Calculated properties

## orthorhombic W2MoSi6 (No. 21)
DFT (PBEsol) results
V/N: 13.3 Å³ per atom

## orthorhombic VNbO4 (No. 65), -0.8% biaxial strain in the (001) plane
PET-OMat-S (machine-learned potential) results
V/N: 11.5 Å³ per atom

## CoPd3Ni2 (Amm2), +3% biaxial strain in the (001) plane
DFT-LDA results
N(E) within ~0.2 eV of E_F: 1.526 states/eV per atom
spin polarization near the Fermi level: -77.52 %
max. atomic spin moment m_s: 2.043 Bohr magnetons

## rhombohedral FeCl2 (No. 166), -0.75% biaxial strain in the (0001) plane
rev-vdW-DF2 results
V/N: 20.1 Å³ per atom
measured: unstrained FeCl2 (R-3m): volume 21.91 Å³/atom (diffraction)

## Pd3Nb2Te8 (Pbam)
r2SCAN meta-GGA results
calculated density: 6.926 g/cm^3
avg. NN distance r_NN: 2.655 angstrom
lattice constant a: 11.60 angstrom
lattice parameter b: 16.44 angstrom
c-axis lattice parameter: 3.837 angstrom
Te-site bond distance averaged over the first neighbor shell: 2.729 angstrom

## hcp Os, -1% uniaxial strain along [11-20]
DFT-LDA results
N(E) within ~0.2 eV of E_F: 0.566 states/eV per atom
Fermi velocity averaged over the Fermi surface: 8.125 10⁵ m/s
E(ε) − E(0): 3.216 meV/atom
axial stress under uniaxial loading (tensile positive): -7.235 GPa

## tetragonal ScH2F (No. 123), on the lattice of InH2F
PET-MAD-S 1.6 (machine-learned potential) results
shear modulus (VRH average): 20.56 GPa
polycrystalline Young's modulus (Hill): 54.88 GPa
elastic stiffness coefficient c11: 141.2 GPa
elastic stiffness coefficient c12: 5.99 GPa
elastic stiffness coefficient c13: 4.68 GPa
elastic stiffness coefficient c33: 188.7 GPa

## orthorhombic BaCoOSe (No. 63)
DFT (PBEsol) results
N(E) within ~0.2 eV of E_F: 0.598 states/eV per atom
spin polarization near the Fermi level: -57.38 %
max. atomic spin moment m_s: 2.234 Bohr magnetons

## orthorhombic PdAu2In3 (No. 65), -3% biaxial strain in the (100) plane
PET-OMAD-S (machine-learned potential) results
remark: doubtful: it relaxed to a cell whose proportions differ from the given one's by over 8%
V/N: 19.9 Å³ per atom

## KScNb2O6 (I-42m)
DFT (PBE) results
formation energy from the elements: -2.51 eV atom⁻¹

## tetragonal RbLiPb2Cl6 (No. 123), at 3 GPa
rev-vdW-DF2 results
calculated bandgap energy: 1.52 eV

## trigonal VWN2 (No. 156)
rSCAN results
N(E) within ~0.2 eV of E_F: 0.568 states/eV per atom
Fermi velocity averaged over the Fermi surface: 2.506 10⁵ m/s
spin polarization near the Fermi level: 59.21 %
max. atomic spin moment m_s: 0.828 Bohr magnetons

## monoclinic InAl2N3 (No. 8)
PBE+D3 results
electron band mass: 0.22 m₀

## monoclinic SnSi4Ge11 (No. 6)
revTPSS results
remark: doubtful: it includes the strain energy of another functional's geometry
formation energy from the elements: 0.03 eV atom⁻¹

## ZrSSe (Cm)
rVV10 results
bulk elastic modulus: 36 GPa

## orthorhombic CdInAlO4 (No. 74), +1.5% biaxial strain in the (001) plane
HSE06@PBE results
calculated bandgap energy: 2.75 eV